Simulation summary

With r²SCAN+D3(BJ), we obtain for triclinic C22H24S4 [No. 2] a lowest optical phonon frequency at Γ (imaginary shown as negative) of -27.81 1/cm. Calculations on La2GaNiO6 [R-3] with r2SCAN yield a calculated Eg of 0.00 eV. With PET-OMat-S (machine-learned potential), we obtain for monoclinic Ga4TiO8 [No. 12] an atomic volume of 11.6 Å3/atom. Calculations on trigonal SrTlO6I [No. 149] (uniaxially strained by -2% along [1-100]) with SOGGA11 yield an atomic volume of 16.6 Å3/atom. With r2SCAN, we obtain for orthorhombic Ta5Mo [No. 65] (at a pressure of 16 GPa) a density of states within about 0.2 eV of the Fermi energy of 1.010 states/eV per atom. Calculations on tetragonal ZrCrIr6 [No. 123] with PBEsol yield an elastic stiffness c44 of 251.4 GPa, a ν (Hill average) of 0.248, a polycrystalline longitudinal sound velocity of 5.549 km s⁻¹, a transverse sound velocity vt of the polycrystalline aggregate of 3.214 km s⁻¹ and a Debye temperature from elastic wave velocities of 436.8 K. With vdW-DF3-opt1, we obtain for cubic spinel ZnGa2O4 (uniaxially strained by -0.8% along [001]) (remark: doubtful) a hole effective mass mh* harmonically averaged over directions of 1.646 m_e. Calculations on L12 VPd3 (uniaxially strained by +1.5% along [001]) with TPSS yield a density of states within about 0.2 eV of the Fermi energy of 1.087 states/eV per atom, a spin polarisation of the electronic states near the Fermi level of 85.34 %, a maximum spin magnetic moment on a single atom of 1.374 Bohr magnetons, a ΔE vs. the undeformed cell of 1.477 meV atom⁻¹ and a stress along the uniaxial loading direction (positive for tension) of 2.109 GPa. With v2-sregTM, we obtain for tetragonal ordered SrAu5Al0.5Ga0.5 [No. 115] a calculated Eg of 0.00 eV. With PET-OMat-S (machine-learned potential), we obtain for Sc6Ru3Pd2 [Immm] an enthalpy of formation of -0.62 eV/atom. With PBEsol, we obtain for tetragonal ZrPt2Si3 [No. 139] an atomic volume of 16.1 Å3/atom. Calculations on orthorhombic TiTa2NiSi4 [No. 25] (at a pressure of 3 GPa) with optB88-vdW yield a density of states within about 0.2 eV of the Fermi energy of 0.667 states/eV per atom. Calculations on tetragonal ordered Nb0.75Ta0.25Ti [No. 123] with MS-PBEl yield a density of states within about 0.2 eV of the Fermi energy of 1.948 states/eV per atom. With r2SCAN, we obtain for rhombohedral Pb2Cd2SnSe5 [No. 160] (ordered R3m structure with 25% unlike-atom pairs) (remark: doubtful) a ΔE relative to the R-3m ordered structure (0% unlike pairs) of -3.870 meV atom⁻¹. Calculations on hexagonal diamond Si [P63/mmc] with mBJ yield a CBM effective mass of 0.30 m_e. In experiments on Si (phase not stated), the electron mass is 0.19 m_e (light electrons (smaller of two masses)). With EAM (force field), we obtain for rhombohedral Ta7Pd6 [No. 166] a bulk modulus of 193 GPa. Calculations on HfV2CrC4 [R3m] with r2SCAN yield a density of states within about 0.2 eV of the Fermi energy of 0.371 states/eV per atom, a spin polarisation of the electronic states near the Fermi level of 4.50 % and a maximum spin magnetic moment on a single atom of 2.251 Bohr magnetons. Calculations on CsCl-type VRu (uniaxially strained by -1.2% along [111]) with PBEsol yield an atomic volume of 13.1 Å3/atom. When unstrained VRu (Pm-3m) is measured, the volume is 13.37 Å³/atom (diffraction). With MN15-L, we obtain for Pt7Cu [Fm-3m] (+2% uniaxial strain along [111]) a density of states within about 0.2 eV of the Fermi energy of 1.258 states/eV per atom. Calculations on orthorhombic ordered PbS0.25Se0.25Te0.5 [No. 25] with r2SCAN yield an atomic volume of 31.5 Å3/atom. Calculations on tetragonal LaTa2Ge2 [No. 139] ((100) biaxial strain, ε = -0.75%) with PBEsol yield a density of states within about 0.2 eV of the Fermi energy of 0.335 states/eV per atom, a ΔE vs. the undeformed cell of 1.009 meV atom⁻¹ and an avg. in-plane stress (+ = tension) of -0.977 GPa. With HSEsol, we obtain for tetragonal Ag2CoSnS4 [No. 82] a maximum spin magnetic moment on a single atom of 2.506 Bohr magnetons. Calculations on trigonal CoGe4 [No. 152] with r²SCAN+rVV10 yield an atomic volume of 16.0 Å3/atom. With PBEsol, we obtain for monoclinic ordered Ga0.375Al0.625P0.125As0.875 [No. 6] (constrained to the In3Al5PAs7 lattice) a CBM effective mass of 0.06 m_e.